Calculated properties

| compound | symmetry | case | theory | remark | computed smallest direct gap [eV] | experimental value |
|---|---|---|---|---|---|---|
| orthorhombic MgHg3S2Te2 | #38 | - | HISS | - | 0.860 | - |
| orthorhombic Ga2BP3 | #44 | keeping the Al2BP3 lattice | DFT-HSE06 | - | 1.916 | - |
| chalcostibite CuSbS2 | Pnma | +0.5% uniaxial strain along [001] | DFT-PBEsol | - | 0.944 | unstrained CuSbS2 (Pnma): smallest direct gap 1.6 eV (300 K, optical absorption) |
| Rb3BAs2 | C2/c | at 3 GPa | GW (G₀W₀@PBEsol) | - | 2.953 | - |
| tetragonal InGa4Sb5 | #119 | - | GW (G₀W₀@HSE06) | - | 0.839 | - |
| tetragonal Cs2Li2SSe | #99 | - | BLYP | - | 2.444 | - |
| Cd4Hg2S4TeSe | P1 | +1.5% biaxial strain in the (001) plane | PBEsol0 | - | 1.652 | - |
| tetragonal NaLi2BrI2 | #139 | under 1 GPa | DFT-r2SCAN | - | 5.004 | - |
| NSe2 | Im-3 | - | B3LYP | - | 1.157 | - |
| rhombohedral KIrS2 | #160 | - | HISS | - | 3.066 | - |
| monoclinic Pb4Cd2S3Se3 | #12 | - | DFT-HSE06 | - | 1.175 | - |
| half-Heusler TaIrGe | - | - | PBEsol+SOC | - | 1.491 | - |
| Na3LiTe2 | P-4m2 | - | WC | - | 2.149 | - |
| tetragonal Ag2Cu2TiTe4 | #121 | under biaxial strain of +0.75% in the (001) plane | DFT-PBEsol | - | 1.062 | - |
| tetragonal Sc7GaN8 | #139 | keeping the Sc7InN8 lattice | DFT-PBEsol | doubtful: the gap is so narrow that the bands may be crossed or inverted | 0.121 | - |
| LiHTe | Ama2 | - | r²SCAN+D4 | - | 2.441 | - |
| monoclinic MgPb2I6 | #12 | uniaxial strain ε = +3% along [010] | optB88-vdW | - | 2.628 | - |
| monoclinic Zn2CdHgS3Se | #6 | - | SCAN0 | - | 2.373 | - |
| trigonal CsCdYF6 | #149 | keeping the RbCdYF6 lattice | DFT-HSE06 | - | 7.253 | - |
| kesterite-type Cu2MgSnS4 | - | - | DFT-HSE06 | - | 1.505 | Cu2MgSnS4 (I-4): band gap 1.55 eV (film, optical absorption) |
| orthorhombic ScInN2 | #25 | - | DFT-HSE06 | - | 2.579 | - |
| orthorhombic GeS2 | #58 | keeping the PbS2 lattice | DFT-HSE06 | - | 1.249 | - |
| triclinic GaPOS3 | #1 | uniaxial strain ε = -2.4% along [001] | mTASK | - | 4.416 | - |
| LiI | P-3m1 | +0.5% uniaxial strain along [1-100] | rVV10 | - | 3.745 | unstrained LiI (Fm-3m): band gap 6.0 eV |